Simulation summary

O5Sn3V (P21/c) / r²SCAN+U+rVV10 / cell volume per atom: 16.1 Å3/atom
Ga3O6Zr (P21/c) / r²SCAN / cell volume per atom: 11.4 Å3/atom
FeBi (P-1) / r²SCAN+rVV10 / cell volume per atom: 23.8 Å3/atom
BiHfO6Pa (C2/m) / r²SCAN / cell volume per atom: 12.8 Å3/atom
NiO(OH) (nickel(III) oxyhydroxide) (Cm) / r²SCAN+rVV10 / cell volume per atom: 8.0 Å3/atom
PdS2 (palladium disulfide) (P2/m), without spin polarization / r²SCAN+rVV10 / cell volume per atom: 20.1 Å3/atom [experimental value: PdS2 (Pbca): volume 18.99 Å³/atom (diffraction)]
Ga3HgLiSb4 (P-43m) / r²SCAN+rVV10 / cell volume per atom: 27.4 Å3/atom
NaSr2LaFe2Os2O12 (P4/mmm) / r²SCAN+U / cell volume per atom: 12.0 Å3/atom
Al2NiO6Ti (R3) / r²SCAN / cell volume per atom: 9.2 Å3/atom
TiTaO3 (C2) / r²SCAN+U / cell volume per atom: 11.2 Å3/atom
ordered Th7Hf3.5Ti0.5O22 (P1) / r²SCAN / cell volume per atom: 13.8 Å3/atom
GeLa2MgO6 (P-1) / r²SCAN / cell volume per atom: 11.8 Å3/atom